DFT results

rhombohedral NaHP2O6 [R32] was studied in PBE+D3(BJ) (remark: doubtful: it includes the strain energy of another functional's geometry), where its formation energy equals -1.24 eV/atom. orthorhombic ZrMoPd6 intermetallic [Pmm2] was studied in DFT (PBE), where its density equals 10.86 g/cm³, its mean distance to the nearest neighbour equals 2.739 Å, its lattice constant a equals 4.597 Å, its lattice constant b equals 5.565 Å, its lattice constant c equals 4.934 Å and its mean distance from the Pd site to its 12 nearest neighbours equals 2.816 Å. Hf2ZrSiO8 [R3m] (on the lattice of Hf2ZrTiO8) was studied in DFT (PBE), where its calculated smallest direct gap equals 2.448 eV. GeSi2O6 [C2] was studied in DFT (PBEsol) (remark: doubtful), where its hole mass (harmonic mean over directions) equals 3.422 m_e. monoclinic yttrium gallium aluminum nitride YGaAl4N6 [Cm] (+3% biaxial strain in the (100) plane) was studied in DFT (PBEsol), where its hole mass (harmonic mean over directions) equals 1.395 m_e, its energy relative to the unstrained cell equals 18.09 meV/atom and its mean in-plane stress, positive in tension equals 7.843 GPa. Within DFT (PBE), Ni3Sn [Fm-3m] is found to have a volume of 13.1 Å³/atom. As measured, Ni3Sn (Fm-3m) has a volume of 13.37 Å³/atom (diffraction). Within DFT-LDA, monoclinic cobalt palladium telluride CoPdTe4 [P2/m] (-1.6% biaxial strain in the (001) plane) is found to have a density of states within about 0.2 eV of the Fermi level of 0.403 states/eV per atom, an energy relative to the unstrained cell of 4.032 meV/atom and a mean in-plane stress, positive in tension of -1.889 GPa. Within revPBE, tetragonal barium manganese chromium oxide Ba2MnCrO6 [P4/mmm] (remark: doubtful: it includes the strain energy of another functional's geometry) is found to have a formation energy of -2.28 eV/atom. Within DFT (PBE), hexagonal PtPb intermetallic [P63/mmc] (remark: without LO-TO splitting) is found to have a highest zone-center phonon of 152 cm-1. Within PBE+D3(BJ), rock-salt NaH (-2.4% uniaxial strain along [001]) is found to have a lowest optical phonon at the zone centre (negative if imaginary) of 538.2 cm⁻¹, a mean electronic relative permittivity of 3.143, a long-wavelength refractive index (mean over directions) of 1.773 and a birefringence (extraordinary less ordinary index) of -0.017. In the lab, unstrained NaH (Fm-3m) shows a refractive index of 1.47 (at 589 nm, 298 K). Within rev-vdW-DF2, trigonal VSbS3 [P3m1] is found to have a formation energy of -0.52 eV/atom. Within r²SCAN+rVV10, orthorhombic tantalum oxide Ta2O5 [Pmm2] (-3% biaxial strain in the (001) plane, other dimensions held) is found to have a calculated band gap of 2.61 eV. When unstrained Ta2O5 (phase not stated) is measured, the band gap is 4.0 eV (approximate).